Computed values

In$_{3}$N$_{2}$Sb (space group P3m1)
functional: PBE+D2
density of states within about 0.4 eV of the Fermi level: 0.239 states/eV per atom

WVTiN$_{3}$ (space group P3m1)
functional: DFT (r2SCAN)
calculated band gap: 0.00 eV

CsCl-type AlNi
functional: rSCAN
volume: 11.7 Å³ per atom
observed: volume = 11.96 Å³/atom (diffraction)

MoWNb$_{2}$Se$_{8}$ (space group Pmm2)
functional: DFT-LDA
remark: doubtful
density of states within about 0.4 eV of the Fermi level: 0.491 states/eV per atom

Ag$_{2}$S (space group Pn$\bar{3}$m)
functional: DFT (PBEsol)
formation energy: 0.03 eV per atom
observed: Ag2S (alpha, orthorhombic, P21/c): formation enthalpy = -32.59 kJ/mol, or -0.1126 eV/atom (298 K)

RuBiO$_{3}$ (space group R3c), uniaxially strained by +0.75% along [0001]
functional: WC
density of states within about 0.2 eV of the Fermi level: 0.707 states/eV per atom

AlGaLa$_{2}$O$_{6}$ (space group R$\bar{3}$)
functional: DFT (PBEsol)
volume: 11.2 Å³ per atom

Y2InGa3N6 (space group P31m), -2% biaxial strain in the (0001) plane
functional: HSE06@PBE
calculated band gap: 2.12 eV

TiSiC2 (space group R3m), +1% biaxial strain in the (0001) plane
functional: DFT (PBEsol)
static dielectric constant: 19.9

La2Cl3Br3 (space group Pm)
functional: PBE0
calculated band gap: 5.74 eV

cubic ZrB
functional: DFT (PBE)
volume: 14.8 Å³ per atom

ZnRh (space group Pm-3m)
functional: DFT (PBEsol)
density: 10.56 g/cm³
mean distance to the nearest neighbour: 2.581 Å
lattice constant a: 2.980 Å
mean distance from the Zn site to its 8 nearest neighbours: 2.581 Å
observed: a = 3.009 Å (X-ray diffraction)